Computed values

revPBE gives gray antimony (Sb) (remark: doubtful: it includes the strain energy of another functional's geometry) a total energy with respect to the Pm3̄m structure of -69.30 meV per atom.
PBEsol gives cubic BaZrO₃ (space group No. 221) (initial space group P4mm) a total energy with respect to the Pm3̄m structure of 0.01 meV per atom, an isotropic Poisson ratio (VRH) of 0.247, an isotropic aggregate VP of 6.875 km/s, a transverse elastic wave velocity in the polycrystal of 3.983 km/s and a Debye temperature from elastic wave velocities of 537.0 K. In the lab, it shows a Poisson's ratio of 0.237 (polycrystal, 96% dense, 298 K) and a Debye temperature of 544 K (from elastic constants, ultrasonic pulse echo).
SevenNet-0 (machine-learned potential) predicts that PbHfO₃ (space group No. 99) has a total energy with respect to the Pm3̄m structure of -25.89 meV per atom.